Computed values

- Mo1 N2 Ti1 [P3m1]: DFT (PBE) atomic volume 9.9 A^3/atom
- Cd5 S3 Se2 [R3m]: PBEsol+D3 atomic volume 25.7 A^3/atom
- Mg1 O2 Zn1 [Cmmm], +0.8% (001) biaxial strain: DFT (r2SCAN) atomic volume 12.4 A^3/atom
- Rh5Ga2As [Pbam], +0.5% biaxial strain in the (100) plane: MACE-MPA-0 (machine-learned potential) atomic volume 14.4 A^3/atom
- tin(II) oxide [Cmc2$_{1}$]: DFT (LDA) atomic volume 16.8 A^3/atom [measured: volume = 19.88 Å³/atom (diffraction)]
- zinc-blende SnGe, at 4.5 GPa: DFT (PBEsol) atomic volume 26.8 A^3/atom
- H2 K1 Na1 [P4/mmm]: BLYP+D3(BJ) atomic volume 17.0 A^3/atom
- Cd1 O2 Sn1 [P4/mmm]: DFT (PBE) atomic volume 15.2 A^3/atom
- Cd1 Ga4 O8 Zn1 [F-43m], +3% uniaxial deformation along [001]: GFN1-xTB (tight binding) atomic volume 12.0 A^3/atom
- Al1 In1 N4 Y2 [P3m1]: PET-OMat-S (machine-learned potential) atomic volume 15.9 A^3/atom
- copper sesquioxide [Pn-3m]: DFT (r2SCAN) atomic volume 10.0 A^3/atom
- Ga1 Na1 O6 Zr2 [P4/mmm]: MACE-MPA-0 (machine-learned potential) atomic volume 14.6 A^3/atom